Calculated properties

* SrSiO₃ (space group Pm3̄m), biaxial ε∥ = -1%, (001) plane: r2SCAN0 calculated bandgap energy 6.45 eV
* C₁₉H₁₅NO₆S₄ (space group P1̄), under 0.5 GPa: HSE06+D3(BJ) (remark: doubtful: the cell isn't fully relaxed) calculated Eg^dir 1.689 eV
* Ta₃W₂ (space group I4/mmm): rMS-RPBEl E_f -0.08 eV atom⁻¹
* LaY₂RhPd₂Ge₃ (space group Amm2): mBEEF E_f -1.01 eV atom⁻¹
* MnMoCo₆Ga₄ (space group I4/mmm): SevenNet-0 (machine-learned potential) V/N 12.2 Å³ per atom
* RhNi₃Ag₂ (space group Amm2): PET-OMat-S (machine-learned potential) bulk modulus B 153 GPa
* Ca₂YO₃ (space group P3̄m1): HSE06 hybrid DFT bulk modulus B 130 GPa
* CuBC₄N₄ (space group P4̄3m), biaxial ε∥ = +1%, (110) plane: r2SCAN meta-GGA V/N 15.7 Å³ per atom
* Hf₃Cr₂In₃ (space group Immm): r2SCAN meta-GGA (remark: not the ground state) aggregate compressional wave velocity VP 3.977 km s⁻¹, transverse sound velocity vt of the polycrystalline aggregate 2.200 km s⁻¹, elastic-constant Debye temperature TD 269.9 K
* Cu₃Se₂ (space group R32), +3.6% biaxial strain in (0001), no Poisson relaxation: HSE12s calculated bandgap energy 0.00 eV
* Ga2P2Se3Te3 (space group P2/m): DFT-LDA electronic density of states near the Fermi level (within about 0.2 eV) 0.311 states/eV per atom
* C24H20Si (space group P-421c), +1% biaxial strain in the (110) plane: HSE06+D3 calculated bandgap energy 5.08 eV
* La₂C₂P₄ClF (space group Pm): PET-MAD-S 1.6 (machine-learned potential) (remark: doubtful: it relaxed to a cell whose proportions differ from the given one's by over 8%) min. optical phonon freq. at Γ (imag. as negative) 57.56 cm-1
* In₄BNSb₄ (space group R3m): DFT (PBEsol) E_f 0.34 eV atom⁻¹
* Ce2CuO4 (space group I4/mmm): DFT (PBEsol) electronic density of states near the Fermi level (within about 0.2 eV) 1.330 states/eV per atom, spin polarization near EF 80.88 %, largest on-site spin moment 0.623 μ_B
* tetra-auricupride (AuCu), biaxial ε∥ = -4.5%, (100) plane: HSE06 hybrid DFT V/N 14.6 Å³ per atom [measured: unstrained AuCu (P4/mmm): volume 14.39 Å³/atom (diffraction)]
* Ba2UP2O10 (space group C2/m): MACE-MPA-0 (machine-learned potential) V/N 16.4 Å³ per atom [measured: volume 15.35 Å³/atom (293 K, diffraction)]
* MgY2Ni4Si3 (space group P-4m2): DFT (PBEsol) V/N 15.1 Å³ per atom
* InAl₃SbAs₃ (space group Pmm2): evGW0@r2SCAN calculated Eg^dir 1.705 eV
* In₂Sb₄N₃P₃ (space group P3m1): PET-OMat-S (machine-learned potential) (remark: doubtful: it includes the strain energy of another functional's geometry) E_f 0.33 eV atom⁻¹
* C2HCl5 (space group Pnma), at 0.5 GPa: HSE06+D3 distance from carbon to the furthest atom in its first coordination sphere 1.545 Å, dilatation ΔV/V -6.846 %
* CSe₂ (space group Pa3̄), under 6 GPa: rVV10 min. optical phonon freq. at Γ (imag. as negative) 43.01 cm-1
* Sr₂HfNbSe₆ (space group P4/mmm): revTPSS V/N 26.9 Å³ per atom
* B2 IrAl, under 4 GPa: DFT (PBEsol) V/N 13.2 Å³ per atom